DFT results

r²SCAN run on trigonal ScB3N4 (P3m1, trigonal) (remark: doubtful: it includes the strain energy of another functional's geometry) finished: ΔHf = -0.84 eV/atom
DFT-LDA run on tetragonal Pb2HfSnO6 (P4/mmm, tetragonal) finished: CBM effective mass = 0.27 m_0
GGA-PBEsol run on orthorhombic HfTiN2 (Pmmn, orthorhombic), under biaxial strain of +1.5% in the (001) plane finished: electronic density of states near the Fermi level (within about 0.2 eV) = 0.372 states/eV per atom, E_strained − E_unstrained = 7.898 meV per atom, average in-plane stress (tensile positive) = 8.098 GPa
GGA-PBE run on tetragonal Bi2TiAlO6 (P4/mmm, tetragonal), at 6 GPa finished: electronic density of states near the Fermi level (within about 0.2 eV) = 0.287 states/eV per atom
WC run on tetragonal Ba2ZrSnO6 (P4/mmm, tetragonal), uniaxially strained by -0.5% along [100] finished: CBM effective mass = 0.30 m_0
r²SCAN run on TiMoN2 (Cc), -0.75% biaxial strain in the (100) plane finished: unit-cell parameter a = 5.789 Å, b-axis lattice constant = 9.949 Å, unit cell dimension c = 5.471 Å, theoretical density = 7.245 g/cm^3, average nearest-neighbor distance ⟨dNN⟩ = 2.125 Å, minimum distance from N to its nearest neighbors = 2.104 Å
GGA-PBEsol run on orthorhombic ScTaCdAs (Pmmn, orthorhombic), lattice fixed to that of ScTaZnAs finished: electronic density of states near the Fermi level (within about 0.2 eV) = 0.574 states/eV per atom
GFN1-xTB (tight binding) run on hexagonal-diamond germanium finished: cell volume per atom = 24.3 Å³/atom; vs expt.: Ge (Fd-3m): volume 22.63 Å³/atom (298 K, diffraction)
LDA+SOC run on trigonal Ga2AlN3 (P3m1, trigonal), under biaxial strain of +1.5% in the (0001) plane finished: calculated minimum direct band gap = 2.317 eV; vs expt.: Ga2AlN3 (alloy, P63mc): band gap 4.09 eV (film, photoluminescence peak)
SevenNet-l3i5 (machine-learned potential) run on cubic VRuSi (F-43m, cubic) finished: lowest zone-centre optic mode frequency (negative when imaginary) = 278.2 cm^-1
GGA-PBE run on hexagonal TaP (tantalum monophosphide) (P-6m2, hexagonal), lattice fixed to that of MoP finished: electronic density of states near the Fermi level (within about 0.2 eV) = 0.153 states/eV per atom, average electron speed at the Fermi level = 4.524 10⁵ m/s
GGA-PBE run on orthorhombic CoPdGeSi (Pmm2, orthorhombic), lattice fixed to that of CoNiGeSi finished: electronic density of states near the Fermi level (within about 0.2 eV) = 0.486 states/eV per atom, average electron speed at the Fermi level = 3.485 10⁵ m/s, largest on-site spin moment = 0.189 μB
GGA-PBE run on CoP4 (Immm), at 12 GPa finished: electronic density of states near the Fermi level (within about 0.2 eV) = 0.472 states/eV per atom
PET-OMAD-S+D3(BJ) (machine-learned potential) run on monoclinic Cd3AlGaSnO8 (Cm, monoclinic), under biaxial strain of +2% in the (010) plane, other dimensions fixed finished: E_strained − E_unstrained = 10.79 meV per atom, average in-plane stress (tensile positive) = 6.721 GPa
SevenNet-0 (machine-learned potential) run on orthorhombic LiPtCu (Imma, orthorhombic) finished: lowest zone-centre optic mode frequency (negative when imaginary) = 44.06 cm^-1
GGA-PBE run on NaMn2InTe4 (I-42m), +4.5% uniaxial strain along [110] finished: average transverse strain = -1.805 %